| crystal | space group | case | functional | remark | result | experiment |
|---|---|---|---|---|---|---|
| kesterite Cu2ZnSnSe4 | I-4 | Hf substituting for Sn, 1 in 4 | HSE06 | - | theoretical widest gap near the Fermi level 1.083 eV; theoretical gap between filled and empty levels 1.083 eV | undoped Cu2ZnSnSe4 (I-4): band gap = 1.0 eV |
| Ca3AsP2 | No. 189 | - | SCAN | - | theoretical widest gap near the Fermi level 0.549 eV; theoretical gap between filled and empty levels 0.549 eV | - |
| Sn4S3Se5 | No. 156 | - | DSH | - | theoretical widest gap near the Fermi level 1.641 eV; theoretical gap between filled and empty levels 1.641 eV | - |
| Sn6SiO8 | No. 216 | - | SCAN+rVV10 | - | theoretical widest gap near the Fermi level 1.662 eV; theoretical gap between filled and empty levels 1.662 eV | - |
| AgNCO | No. 11 | neutral antisite C on the N sublattice (C_N), 32 atoms per supercell | HSE06+D3(BJ) | - | theoretical widest gap near the Fermi level 1.806 eV; theoretical gap between filled and empty levels 1.409 eV; net spin moment of the cell 1 μB; largest spin moment on one atom 0.289 μB | - |
| In2Al2PSb3 | No. 1 | substitutional Si impurity at the Sb site (Si_Sb) (site 1 of 3), site fraction 1/12 | HSE06 | - | theoretical widest gap near the Fermi level 0.845 eV; theoretical gap between filled and empty levels 0.000 eV | - |
| BaSrMnO4 | I4mm | La substituting for Sr, 1 in 4 | HSE06 | - | theoretical widest gap near the Fermi level 0.765 eV; theoretical gap between filled and empty levels 0.000 eV; net spin moment of the cell 1 μB; largest spin moment on one atom 3.575 μB | - |
| delafossite CuInO2 | - | substitutional Mn impurity at the Cu site (Mn_Cu), site fraction 1/7 | HSE06 | doubtful: the moment doesn't fit the electron count, so bands are partly filled on this k-mesh | theoretical widest gap near the Fermi level 1.088 eV; theoretical gap between filled and empty levels 0.000 eV; net spin moment of the cell 4.25 μB; largest spin moment on one atom 4.221 μB | - |
| 1T-SnSe2 | - | substitutional Rh impurity at the Sn site (Rh_Sn), site fraction 1/9 | HSE06+D3(BJ) | - | theoretical widest gap near the Fermi level 1.014 eV; theoretical gap between filled and empty levels 0.000 eV | SnSe2 (P-3m1): band gap = 1.0 eV (n-type) |
| scheelite-type ScVO4 | I41/a | Pb substituting for V, 10% Pb | r²SCAN | - | theoretical widest gap near the Fermi level 2.641 eV; theoretical gap between filled and empty levels 0.000 eV | undoped ScVO4 (I41/amd): optical gap = 3.49 eV (77 K, lowest band of the luminescence excitation spectrum) |
| Tl2CO3 | No. 12 | - | HSE06 | - | theoretical widest gap near the Fermi level 3.808 eV; theoretical gap between filled and empty levels 3.808 eV | - |
| AgFeS2O8 | No. 12 | neutral interstitial O (O_i), 36 atoms per supercell | HISS | not the ground state | theoretical widest gap near the Fermi level 3.618 eV; theoretical gap between filled and empty levels 3.618 eV; net spin moment of the cell 15 μB; largest spin moment on one atom 4.278 μB | - |
| YScCu2O2Se2 | No. 99 | - | HSE06 | - | theoretical widest gap near the Fermi level 2.144 eV; theoretical gap between filled and empty levels 2.144 eV | - |
| ZnGa2SnO6 | No. 164 | neutral antisite Sn on the Zn sublattice (Sn_Zn), 40 atoms per supercell | optPBE-vdW | - | theoretical widest gap near the Fermi level 0.560 eV; theoretical gap between filled and empty levels 0.000 eV | - |
| NaSrLaF6 | No. 143 | neutral missing F atom (v_F) (next to 8 F, 2 La, 1 Na and 1 Sr), 27 atoms per supercell | PBEsol0 | - | theoretical widest gap near the Fermi level 6.626 eV; theoretical gap between filled and empty levels 2.377 eV; net spin moment of the cell 1 μB; largest spin moment on one atom 0.061 μB | - |
| CsH2I | No. 59 | substitutional Cl impurity at the I site (Cl_I), site fraction 1/8 | HSEsol | - | theoretical widest gap near the Fermi level 5.309 eV; theoretical gap between filled and empty levels 5.309 eV | - |
| RbAgPtF6 | No. 149 | - | LDA | doubtful: it relaxed to a cell whose proportions differ from the given one's by over 8% | theoretical widest gap near the Fermi level 2.059 eV; theoretical gap between filled and empty levels 2.059 eV | - |
| Cd3Ga2GeO8 | No. 8 | neutral missing O atom (v_O) (site 7 of 8), 28 atoms per supercell | RS-DDH | - | theoretical widest gap near the Fermi level 1.779 eV; theoretical gap between filled and empty levels 1.779 eV | - |
| Ga6Te5Se | - | sheet | LDA | - | theoretical widest gap near the Fermi level 1.358 eV; theoretical gap between filled and empty levels 1.358 eV | - |
| Al7P2AsSb4 | No. 160 | - | AM05 | - | theoretical widest gap near the Fermi level 0.417 eV; theoretical gap between filled and empty levels 0.417 eV | - |
| Pb2SnSeTe2 | No. 1 | - | r2SCAN0+SOC | - | theoretical widest gap near the Fermi level 0.475 eV; theoretical gap between filled and empty levels 0.475 eV | - |
| LiTlZnSe2 | No. 156 | - | HSE06 | - | theoretical widest gap near the Fermi level 1.424 eV; theoretical gap between filled and empty levels 1.424 eV | - |
| rock-salt SrO | - | - | optPBE-vdW | - | theoretical widest gap near the Fermi level 3.366 eV; theoretical gap between filled and empty levels 3.366 eV | band gap = 6.0 eV |
| Ge2N2O | Cmc21 | Re substituting for Ge, 12.5% Re | GW (G0W0 from r2SCAN) | - | theoretical widest gap near the Fermi level 2.223 eV; theoretical gap between filled and empty levels 1.854 eV | - |
| BiSbOS2 | No. 129 | substitutional P impurity at the S site (P_S) (1-fold site), 5% P doping | r2SCAN+D3(BJ) | doubtful | theoretical widest gap near the Fermi level 0.386 eV | - |
| scheelite-type SrMoO4 | No. 88 | substitutional Ti impurity at the Mo site (Ti_Mo), site fraction 1/4 | HSE06 | - | theoretical widest gap near the Fermi level 2.814 eV; theoretical gap between filled and empty levels 1.888 eV; net spin moment of the cell 2 μB; largest spin moment on one atom 0.686 μB | - |
| alpha-quartz GeO2 | - | substitutional Cd impurity at the Ge site (Cd_Ge), 16.7% Cd doping | rVV10 | - | theoretical widest gap near the Fermi level 2.138 eV; theoretical gap between filled and empty levels 0.261 eV | undoped GeO2 (hexagonal, quartz type, P3121): band gap = 6.6 eV |
| In4GaBAs6 | No. 1 | neutral missing In atom (v_In) (site 2 of 4), 36 atoms per supercell | HSE06 | - | theoretical widest gap near the Fermi level 0.234 eV; theoretical gap between filled and empty levels 0.000 eV | - |
| KBaVF6 | No. 156 | neutral missing F atom (Va_F) (site 1 of 2), 27 atoms per supercell | r²SCAN | - | theoretical widest gap near the Fermi level 4.127 eV; theoretical gap between filled and empty levels 0.000 eV | - |
| La2C2N4O | C2/c | Br substituting for O, 1 in 6 | HSE06 | - | theoretical widest gap near the Fermi level 2.430 eV; theoretical gap between filled and empty levels 1.457 eV; net spin moment of the cell 1 μB; largest spin moment on one atom 0.094 μB | - |
| Sb4SSe3Te2 | No. 8 | neutral missing Te atom (v_Te) (3-fold site), 30 atoms per supercell | r2SCAN+D3(BJ) | - | theoretical widest gap near the Fermi level 0.479 eV; theoretical gap between filled and empty levels 0.479 eV | - |
| Cs2CoS2F | No. 164 | - | r²SCAN | - | theoretical widest gap near the Fermi level 1.334 eV; theoretical gap between filled and empty levels 1.334 eV | - |